Relaxed structures from a DFT study of vanadium (V, which isn't a vacancy) on Ga's site in Ga2O3 (R-3c)

They can include metastable forms and reference structures, such as a clean host or a free molecule. Learned potentials proposed many of the starting structures, and made any amorphous part.

A periodic cell (Ga31O48V, charge -1, net moment 3 μB), relaxed in HSE06:
80
Lattice="-4.9855 -8.6352 0 -9.971 0 0 -4.9855 -2.8784 -8.9624" pbc="T T T"
Ga -14.954 -8.636 -8.668
Ga -9.958 -8.635 -8.663
Ga -12.466 -4.328 -8.663
Ga -7.481 -4.309 -8.662
O -8.914 -9.996 -7.889
O -14.165 -4.551 -7.887
O -6.826 -2.724 -7.887
O -14.003 -10.064 -7.84
O -11.696 -8.755 -7.845
O -16.665 -8.743 -7.839
O -14.194 -7.098 -7.839
O -9.207 -7.055 -7.843
O -11.475 -5.77 -7.844
O -6.506 -5.755 -7.845
O -9.223 -4.447 -7.843
O -11.702 -2.76 -7.845
Ga -12.466 -7.203 -7.019
Ga -7.469 -7.198 -7.019
Ga -9.971 -2.874 -7.019
V -4.982 -2.88 -6.971
Ga -17.463 -10.077 -6.444
Ga -12.452 -10.09 -6.443
Ga -9.969 -5.758 -6.433
Ga -14.947 -5.743 -6.443
O -15.716 -10.206 -5.601
O -13.217 -8.516 -5.6
O -8.235 -8.503 -5.599
O -15.93 -7.193 -5.599
O -10.949 -7.19 -5.599
O -13.211 -5.891 -5.599
O -8.238 -5.893 -5.601
O -10.721 -4.195 -5.601
O -8.461 -2.885 -5.597
O -10.761 -10.164 -5.548
O -5.758 -4.243 -5.549
O -13.387 -2.87 -5.549
Ga -14.954 -8.637 -4.786
Ga -9.974 -8.629 -4.772
Ga -12.453 -4.319 -4.772
Ga -7.48 -4.328 -4.772
Ga -12.465 -7.196 -4.188
Ga -7.475 -7.201 -4.188
Ga -9.965 -2.876 -4.189
Ga -4.983 -2.879 -4.214
O -6.496 -8.637 -3.365
O -14.198 -7.324 -3.364
O -9.215 -7.319 -3.366
O -11.7 -5.626 -3.366
O -8.991 -4.325 -3.367
O -4.001 -4.315 -3.36
O -6.716 -3.011 -3.359
O -9.213 -1.309 -3.364
O -4.231 -1.31 -3.359
O -11.491 -8.622 -3.342
O -6.728 -5.643 -3.342
O -11.686 -3.005 -3.342
Ga -9.969 -5.758 -2.533
Ga -4.977 -5.754 -2.538
Ga -7.476 -1.447 -2.538
Ga -2.497 -1.437 -2.537
Ga -14.954 -8.637 -1.936
Ga -9.982 -8.637 -1.948
Ga -12.456 -4.308 -1.949
Ga -7.469 -4.33 -1.949
O -8.251 -8.765 -1.151
O -13.431 -5.743 -1.151
O -8.225 -2.77 -1.152
O -13.216 -8.772 -1.127
O -10.736 -7.067 -1.124
O -5.738 -7.067 -1.126
O -8.455 -5.768 -1.123
O -5.735 -4.45 -1.121
O -10.716 -4.443 -1.125
O -3.25 -2.749 -1.119
O -10.953 -1.439 -1.125
O -5.965 -1.445 -1.119
Ga -12.474 -7.186 -0.292
Ga -7.482 -7.213 -0.291
Ga -9.952 -2.876 -0.292
Ga -4.984 -2.881 -0.297

A periodic cell (Ga31O48V, charge +2), relaxed in DD-RSH-CAM with forces of up to 0.34 eV/Å left:
80
Lattice="-4.9855 -8.6352 0 -9.971 0 0 -4.9855 -2.8784 -8.9624" pbc="T T T"
Ga -14.954 -8.636 -8.665
Ga -10.021 -8.605 -8.713
Ga -7.478 -4.378 -8.713
Ga -12.409 -4.29 -8.713
O -9.229 -7.084 -7.85
O -11.488 -5.736 -7.852
O -9.162 -10.188 -7.769
O -13.927 -10.086 -7.849
O -16.722 -8.797 -7.849
O -11.728 -8.783 -7.841
O -14.213 -7.019 -7.849
O -6.466 -5.767 -7.843
O -9.189 -4.451 -7.85
O -14.208 -4.24 -7.767
O -6.534 -2.84 -7.77
O -11.712 -2.718 -7.841
Ga -12.46 -7.17 -7.018
Ga -7.499 -7.208 -7.018
Ga -9.946 -2.893 -7.018
V -4.982 -2.879 -7.016
Ga -17.379 -10.082 -6.383
Ga -12.49 -10.016 -6.384
Ga -14.993 -5.814 -6.383
Ga -9.969 -5.759 -6.425
O -15.67 -10.209 -5.596
O -10.725 -10.242 -5.615
O -13.237 -8.475 -5.597
O -8.243 -8.54 -5.628
O -15.956 -7.231 -5.595
O -10.956 -7.2 -5.612
O -13.238 -5.867 -5.626
O -8.226 -5.894 -5.613
O -10.725 -4.185 -5.613
O -5.708 -4.173 -5.617
O -13.473 -2.862 -5.618
O -8.426 -2.875 -5.627
Ga -9.963 -8.632 -4.777
Ga -12.461 -4.326 -4.776
Ga -7.482 -4.317 -4.777
Ga -14.953 -8.637 -4.737
Ga -12.462 -7.198 -4.189
Ga -7.475 -7.196 -4.188
Ga -9.97 -2.879 -4.188
Ga -4.985 -2.879 -4.129
O -11.471 -8.64 -3.381
O -6.497 -8.639 -3.351
O -9.2 -7.331 -3.365
O -11.717 -5.635 -3.364
O -6.722 -5.617 -3.381
O -8.989 -4.305 -3.365
O -4.007 -4.327 -3.357
O -11.712 -3.014 -3.379
O -6.725 -3.001 -3.354
O -9.21 -1.309 -3.351
O -4.217 -1.31 -3.356
O -14.199 -7.322 -3.35
Ga -9.969 -5.758 -2.56
Ga -2.475 -1.453 -2.55
Ga -5.002 -5.764 -2.55
Ga -7.473 -1.421 -2.549
Ga -9.936 -8.647 -1.96
Ga -12.486 -4.344 -1.959
Ga -7.485 -4.286 -1.96
Ga -14.954 -8.637 -1.938
O -8.194 -8.768 -1.082
O -13.209 -8.743 -1.103
O -10.676 -7.079 -1.132
O -5.765 -7.076 -1.104
O -13.461 -5.793 -1.081
O -8.475 -5.712 -1.13
O -10.756 -4.489 -1.131
O -5.75 -4.444 -1.132
O -3.247 -2.766 -1.131
O -8.253 -2.719 -1.082
O -10.933 -1.459 -1.103
O -5.953 -1.435 -1.131
Ga -12.384 -7.193 -0.353
Ga -7.518 -7.135 -0.352
Ga -10.004 -2.949 -0.354
Ga -4.983 -2.881 -0.296

A periodic cell (Ga31O48V, charge +1, net moment 1 μB), relaxed in DD-RSH-CAM with forces of up to 0.13 eV/Å left:
80
Lattice="-4.9855 -8.6352 0 -9.971 0 0 -4.9855 -2.8784 -8.9624" pbc="T T T"
Ga -14.951 -8.638 -8.673
Ga -9.986 -8.635 -8.682
Ga -12.421 -4.299 -8.711
Ga -7.472 -4.319 -8.674
O -16.701 -8.766 -7.851
O -11.706 -2.734 -7.851
O -13.963 -10.077 -7.846
O -9.047 -10.103 -7.811
O -11.716 -8.761 -7.842
O -9.223 -7.07 -7.848
O -14.211 -7.025 -7.849
O -6.474 -5.753 -7.839
O -11.491 -5.741 -7.849
O -9.205 -4.445 -7.846
O -14.21 -4.292 -7.806
O -6.66 -2.753 -7.838
Ga -12.463 -7.183 -7.022
Ga -7.495 -7.196 -7.019
Ga -9.964 -2.883 -7.017
V -4.945 -2.91 -6.971
Ga -17.422 -10.06 -6.431
Ga -12.475 -10.061 -6.435
Ga -14.991 -5.808 -6.393
Ga -9.973 -5.757 -6.432
O -15.703 -10.209 -5.605
O -10.712 -10.244 -5.624
O -13.227 -8.5 -5.609
O -8.242 -8.516 -5.612
O -15.953 -7.224 -5.595
O -10.956 -7.199 -5.608
O -13.239 -5.872 -5.624
O -8.234 -5.891 -5.609
O -10.732 -4.19 -5.609
O -5.741 -4.19 -5.61
O -13.455 -2.865 -5.62
O -8.449 -2.877 -5.61
Ga -14.953 -8.647 -4.759
Ga -9.967 -8.637 -4.779
Ga -12.462 -4.326 -4.773
Ga -7.494 -4.322 -4.772
Ga -12.463 -7.203 -4.195
Ga -7.479 -7.202 -4.185
Ga -9.976 -2.881 -4.192
Ga -4.992 -2.885 -4.134
O -11.476 -8.647 -3.383
O -6.498 -8.643 -3.357
O -14.198 -7.326 -3.366
O -9.211 -7.33 -3.364
O -11.715 -5.634 -3.369
O -6.725 -5.624 -3.372
O -8.993 -4.314 -3.359
O -4.009 -4.326 -3.365
O -11.714 -3.013 -3.372
O -6.729 -3.007 -3.356
O -9.215 -1.314 -3.359
O -4.226 -1.315 -3.364
Ga -9.972 -5.763 -2.546
Ga -4.996 -5.769 -2.537
Ga -7.479 -1.431 -2.548
Ga -2.486 -1.447 -2.535
Ga -9.956 -8.639 -1.954
Ga -12.477 -4.332 -1.955
Ga -14.956 -8.639 -1.947
Ga -7.483 -4.312 -1.944
O -13.211 -8.758 -1.123
O -8.219 -8.771 -1.112
O -10.713 -7.075 -1.131
O -5.746 -7.07 -1.126
O -13.45 -5.771 -1.109
O -8.462 -5.748 -1.117
O -10.742 -4.474 -1.132
O -5.744 -4.447 -1.126
O -3.241 -2.759 -1.123
O -8.249 -2.735 -1.095
O -10.938 -1.451 -1.112
O -5.957 -1.444 -1.133
Ga -12.437 -7.191 -0.317
Ga -7.478 -7.188 -0.305
Ga -9.999 -2.923 -0.334
Ga -4.975 -2.884 -0.295

A periodic cell (Ga31O48V, net moment 2 μB), relaxed in DD-RSH-CAM with forces of up to 0.22 eV/Å left:
80
Lattice="-4.9855 -8.6352 0 -9.971 0 0 -4.9855 -2.8784 -8.9624" pbc="T T T"
Ga -14.953 -8.636 -8.669
Ga -9.964 -8.631 -8.67
Ga -12.457 -4.324 -8.67
Ga -7.481 -4.318 -8.67
O -8.973 -10.054 -7.859
O -14.184 -4.47 -7.858
O -6.743 -2.747 -7.856
O -13.979 -10.073 -7.843
O -16.683 -8.759 -7.844
O -11.702 -8.766 -7.842
O -14.198 -7.073 -7.843
O -9.212 -7.06 -7.844
O -11.477 -5.762 -7.845
O -6.494 -5.756 -7.843
O -9.215 -4.448 -7.844
O -11.708 -2.748 -7.842
Ga -12.462 -7.197 -7.018
Ga -7.476 -7.198 -7.018
Ga -9.968 -2.88 -7.018
V -4.982 -2.882 -6.986
Ga -17.439 -10.068 -6.434
Ga -12.472 -10.071 -6.433
Ga -14.953 -5.769 -6.433
Ga -9.969 -5.758 -6.431
O -15.707 -10.21 -5.602
O -10.732 -10.201 -5.594
O -13.22 -8.506 -5.6
O -8.235 -8.509 -5.603
O -15.938 -7.199 -5.601
O -10.951 -7.196 -5.602
O -13.216 -5.889 -5.604
O -8.232 -5.893 -5.603
O -10.725 -4.191 -5.602
O -5.742 -4.199 -5.595
O -13.435 -2.877 -5.596
O -8.456 -2.881 -5.603
Ga -14.956 -8.637 -4.777
Ga -9.97 -8.633 -4.775
Ga -12.459 -4.321 -4.775
Ga -7.48 -4.323 -4.775
Ga -12.461 -7.197 -4.187
Ga -7.474 -7.197 -4.187
Ga -9.969 -2.879 -4.187
Ga -4.983 -2.879 -4.157
O -11.48 -8.635 -3.36
O -6.494 -8.637 -3.364
O -14.197 -7.326 -3.364
O -9.213 -7.326 -3.365
O -11.706 -5.624 -3.364
O -6.722 -5.626 -3.359
O -8.986 -4.32 -3.365
O -4.001 -4.32 -3.361
O -11.703 -3.008 -3.36
O -6.721 -3.009 -3.361
O -9.214 -1.307 -3.364
O -4.227 -1.307 -3.359
Ga -9.968 -5.758 -2.536
Ga -4.983 -5.762 -2.535
Ga -7.479 -1.44 -2.535
Ga -2.488 -1.439 -2.535
Ga -14.955 -8.636 -1.947
Ga -9.973 -8.635 -1.946
Ga -12.459 -4.316 -1.946
Ga -7.475 -4.323 -1.946
O -13.216 -8.769 -1.124
O -8.237 -8.77 -1.13
O -10.73 -7.067 -1.122
O -5.742 -7.068 -1.123
O -13.441 -5.753 -1.13
O -8.458 -5.762 -1.121
O -5.737 -4.453 -1.121
O -10.72 -4.45 -1.123
O -8.229 -2.756 -1.13
O -3.247 -2.75 -1.12
O -10.95 -1.443 -1.123
O -5.966 -1.442 -1.12
Ga -12.467 -7.191 -0.295
Ga -7.481 -7.205 -0.295
Ga -9.961 -2.881 -0.295
Ga -4.984 -2.88 -0.295

A periodic cell (Ga31O48V, charge -1, net moment 3 μB), relaxed in DD-RSH-CAM with forces of up to 0.12 eV/Å left:
80
Lattice="-4.9855 -8.6352 0 -9.971 0 0 -4.9855 -2.8784 -8.9624" pbc="T T T"
Ga -14.953 -8.636 -8.668
Ga -9.956 -8.632 -8.666
Ga -12.463 -4.331 -8.666
Ga -7.484 -4.31 -8.665
O -8.903 -9.984 -7.893
O -14.159 -4.567 -7.892
O -6.842 -2.72 -7.892
O -14.003 -10.064 -7.84
O -11.696 -8.758 -7.845
O -16.664 -8.744 -7.839
O -14.195 -7.097 -7.839
O -9.207 -7.05 -7.843
O -11.472 -5.771 -7.844
O -6.504 -5.755 -7.845
O -9.225 -4.449 -7.843
O -11.704 -2.757 -7.845
Ga -12.465 -7.205 -7.018
Ga -7.468 -7.197 -7.018
Ga -9.973 -2.874 -7.018
V -4.982 -2.881 -6.978
Ga -17.463 -10.075 -6.443
Ga -12.453 -10.09 -6.443
Ga -9.969 -5.758 -6.434
Ga -14.946 -5.744 -6.443
O -15.715 -10.208 -5.6
O -13.217 -8.513 -5.599
O -8.235 -8.499 -5.598
O -15.933 -7.193 -5.599
O -10.951 -7.19 -5.599
O -13.208 -5.895 -5.598
O -8.237 -5.895 -5.6
O -10.72 -4.193 -5.6
O -8.465 -2.885 -5.597
O -10.763 -10.165 -5.542
O -5.758 -4.245 -5.543
O -13.385 -2.868 -5.543
Ga -14.955 -8.637 -4.784
Ga -9.976 -8.63 -4.77
Ga -12.454 -4.318 -4.77
Ga -7.48 -4.328 -4.77
Ga -12.464 -7.196 -4.189
Ga -7.474 -7.2 -4.189
Ga -9.965 -2.877 -4.19
Ga -4.982 -2.879 -4.212
O -6.494 -8.638 -3.365
O -14.198 -7.325 -3.365
O -9.216 -7.321 -3.367
O -11.7 -5.623 -3.366
O -8.989 -4.326 -3.368
O -3.998 -4.316 -3.359
O -6.718 -3.013 -3.359
O -9.214 -1.306 -3.364
O -4.231 -1.306 -3.358
O -11.489 -8.622 -3.341
O -6.729 -5.64 -3.341
O -11.687 -3.007 -3.341
Ga -9.969 -5.758 -2.532
Ga -4.977 -5.755 -2.536
Ga -7.476 -1.448 -2.536
Ga -2.496 -1.438 -2.535
Ga -9.982 -8.637 -1.95
Ga -12.456 -4.308 -1.951
Ga -7.469 -4.329 -1.951
Ga -14.955 -8.636 -1.939
O -8.251 -8.768 -1.153
O -13.432 -5.742 -1.153
O -8.225 -2.769 -1.153
O -13.216 -8.775 -1.126
O -10.735 -7.065 -1.124
O -5.737 -7.066 -1.124
O -8.458 -5.767 -1.124
O -5.734 -4.453 -1.121
O -10.716 -4.447 -1.125
O -3.249 -2.748 -1.119
O -10.955 -1.439 -1.125
O -5.967 -1.444 -1.119
Ga -12.473 -7.185 -0.292
Ga -7.484 -7.213 -0.292
Ga -9.952 -2.878 -0.291
Ga -4.984 -2.881 -0.297
